Computed values

vdW-DF3-opt1 run on V2S (#129) finished: computed band gap = 0.00 eV
rVV10 run on Sn2MgO2Cl2 (#12) finished: computed band gap = 2.08 eV
DFT-r2SCAN run on BaSrO4 (Cmmm), +1% biaxial strain in the (100) plane finished: computed band gap = 3.09 eV
DFT-HSE06 run on Mg2ZnO3 (I4/mmm), +1.2% uniaxial strain along [110] finished: computed band gap = 4.27 eV
DFT-r2SCAN run on AgAuS2 (C2/m), +1% uniaxial strain along [100] finished: computed band gap = 0.00 eV
DFT (LDA) run on IO2F (#9) finished: computed band gap = 2.50 eV
DFT-HSE06 run on YAlI4 (#12) finished: computed band gap = 1.13 eV
r2SCAN0 run on ordered Cd0.5Zn0.5Se (#115), +2% equibiaxial strain in (001) finished: computed band gap = 2.75 eV; vs measured: unstrained Cd0.5Zn0.5Se (alloy, F-43m): band gap = 2.1 eV (experimental value quoted from Adachi's 2009 compilation)
rVV10 run on PdGa2S4 (#12), in the unit cell of FeGa2S4 finished: computed band gap = 0.00 eV
DFT-r2SCAN run on MgCd2WO6 (R3), at 2.5 GPa finished: computed band gap = 3.04 eV
DFT-HSE06 run on MgSnSe2 (R-3m) finished: computed band gap = 0.71 eV
optB88-vdW run on In2SnGeTe6 (#157) finished: computed band gap = 0.00 eV
MS1 run on ordered Mg0.5Zn0.5O (#65), -0.75% equibiaxial strain in (001) finished: computed band gap = 2.40 eV; vs measured: Mg0.5Zn0.5O (alloy, P63mc): band gap = 4.5 eV (film)
DFT-PBEsol run on Ba2AgCuAs2 (#187) finished: computed band gap = 0.00 eV
DFT-PBEsol run on Ge3Si5 (I-42m) finished: computed band gap = 0.38 eV
HSE12 run on TiPdZn2 (#216) finished: computed band gap = 0.00 eV